Calculated properties

* WTi3Se5TeS2 (#156), sheared by +3% between the [1-100] and [0001] axes: rVV10 computed band gap 0.00 eV
* AlGaB2As4 (P-42m): GGA-PBEsol volume per atom 17.9 A^3/atom
* InGaAl2N4 (P3m1): GW (G0W0@PBE) computed minimum direct band gap 2.148 eV
* GaGeInO4 (#160): r²SCAN (remark: without LO-TO splitting) maximum zone-center phonon frequency (no LO-TO splitting) 707 cm⁻¹
* alpha-gallium oxide (#167): GGA-PBEsol (remark: doubtful: it includes the strain energy of another functional's geometry) formation energy -1.92 eV per atom [experiment: Ga2O3 (C2/m): formation enthalpy -1089 kJ/mol (298 K, Kubaschewski thermochemical tables)]
* GeSiO4 (#65): r2SCANh computed minimum direct band gap 4.427 eV
* Zn2SO (#8), sheared by +3% between the [001] and [100] axes: GGA-PBE average electron effective mass 0.17 m₀
* Mo8N5 (#65): GGA-PBE volume per atom 11.6 A^3/atom
* hafnium indium carbide MAX phase (#194): optB88-vdW near-Fermi-level density of states (DOS, window half-width ≈ 0.2 eV) 0.248 states/eV per atom
* Ta5FeBi3 (#193): GGA-PBE a-axis lattice constant 8.635 angstrom, lattice parameter c 5.555 angstrom
* CoCrNiO4 (#74): r²SCAN max. atomic spin moment m_s 2.830 μ_B
* MgB2F8 (#164): PBEsol+D3(BJ) ε_∞ (isotropic average) 1.801, zero-frequency electronic refractive index (directional average) 1.342, birefringence Δn (n_e − n_o) 0.000
* CoBiVO5 (P-1): PBE+U max. atomic spin moment m_s 2.720 μ_B
* SrW6O18 (P6/mmm): GGA-PBEsol computed band gap 0.00 eV
* Pt4GeSi3 (#6), -1.5% [010] uniaxial strain, lateral dimensions fixed: MACE-MPA-0 (machine-learned potential) strain-induced change in total energy 2.675 meV atom⁻¹, σ_uniaxial (tensile > 0) -3.737 GPa
* cobalt arsenide (#62), (001) in-plane biaxial strain of -1.5%: PW91 computed band gap 0.00 eV [experiment: unstrained CoAs (Pnma): band gap 0 eV (a metal, no gap)]
* Ge2Si3 (#8), pressurized to 1 GPa: GGA-PBE computed minimum direct band gap 0.843 eV
* HfNbCN (#123): WC (remark: doubtful: it includes the strain energy of another functional's geometry) formation energy -1.26 eV per atom
* Ta3NbC4 (Cmmm), +3% uniaxial strain along [001], other dimensions held: PET-OMat-S (machine-learned potential) strain-induced change in total energy 15.68 meV atom⁻¹, σ_uniaxial (tensile > 0) 14.45 GPa
* ScTe2Sb3Se (#160), (10-10) in-plane biaxial strain of -3%: LDA computed band gap 0.00 eV
* Ta5Nb (P2/m): GGA-PBEsol a-axis lattice constant 2.835 angstrom, cell parameter along the b axis 4.641 angstrom, lattice parameter c 8.047 angstrom, ρ 15.65 g/cc, mean nearest-neighbor separation 2.831 angstrom, ∠(a, c) of the conventional cell 90.04 degrees
* Ag2Te (Cmce): rev-vdW-DF2 (remark: doubtful: it includes the strain energy of another functional's geometry) formation energy 0.04 eV per atom [experiment: Ag2Te (monoclinic, P21/c): formation enthalpy -36 kJ/mol (298 K)]
* ZrSiC2 (P3m1): r²SCAN formation energy -0.14 eV per atom
* Sn3GeO8 (#148): GGA-PBE (remark: without LO-TO splitting) maximum zone-center phonon frequency (no LO-TO splitting) 637 cm⁻¹
* CdZnSe2 (#160): GGA-PBEsol frequency of the lowest Γ-point optical mode (negative values denote imaginary frequencies) 39.78 cm⁻¹
* water (#102): r2SCAN+D3(BJ) average electron effective mass 0.45 m₀
* PbSn3O4, sheet: rVV10 (remark: doubtful) E_vac − E_VBM 5.38 eV
* beta-GaAlO3, (001) in-plane biaxial strain of -3%: GGA-PBEsol longest Al bond length in the first coordination shell 1.792 angstrom, out-of-plane strain ε_⊥ for the (001) orientation 2.093 %
* chalcopyrite zinc silicon arsenide: PET-OMat-S (machine-learned potential) Voigt–Reuss–Hill shear modulus 44.34 GPa, Hill-averaged Young's modulus 108.9 GPa, elastic constant C11 108.9 GPa, elastic constant C12 44.77 GPa, elastic constant C13 47.30 GPa, elastic constant C33 104.8 GPa
* rock-salt rubidium iodide (#225): GGA-PBE average electron effective mass 0.35 m₀ [experiment: electron mass 0.72 m_e (polaron mass, cyclotron resonance)]
* beryllium sulfate (#216): HSE03 computed band gap 7.62 eV
* Pt2Ni3Cu5 (#12), uniaxial strain ∥ [100]: +3%: GGA-PBE volume per atom 12.6 A^3/atom